Calculated properties

crystal	symmetry	method	remark	result	lab value
Cs₂CdGe₃S₈	P2₁2₁2₁, #19	LDA	-	volume 26 Å³ per atom	volume = 28.32 Å³/atom (293 K, diffraction)
Ruddlesden–Popper Sr₃Ti₂O₇	I4/mmm, #139	r²SCAN	-	lattice constant a 3.902 Å; lattice constant c 20.343 Å	a = 3.902, c = 20.371 Å (powder, X-ray diffraction)
gamma-Si₃N₄	-	vdW-DF-cx	-	longitudinal speed of sound 12.7 km/s; transverse speed of sound 7.97 km/s; Debye temperature 1274 K	longitudinal speed of sound = 12.55 km/s (cubic spinel (gamma), ceramic, Brillouin scattering), transverse speed of sound = 7.84 km/s (cubic spinel (gamma), ceramic, Brillouin scattering); Si3N4 (amorphous): Debye temperature = 985 K
GdPt intermetallic	Pnma, #62	revPBE+D3	in its own antiferromagnetic order	magnetic moment 0.0 μB per atom	saturation moment per atom = 3.35 μB (polycrystal, 4.2 K, spontaneous magnetization)
312 MAX phase Ti₃GeC₂	-	optB86b-vdW	-	magnetic moment 0.0 μB per atom	-
ZnBr₂ (zinc bromide)	I4₁/acd, #142	MS2	-	volume 32 Å³ per atom	volume = 29.42 Å³/atom (diffraction)
orthorhombic perovskite LaInO₃	-	optB88-vdW	-	volume 14 Å³ per atom	volume = 13.97 Å³/atom (295 K, diffraction)
Gd₅Si₃ (gadolinium silicide)	P6₃/mcm, #193	LDA	-	formation energy -0.7 eV per atom	-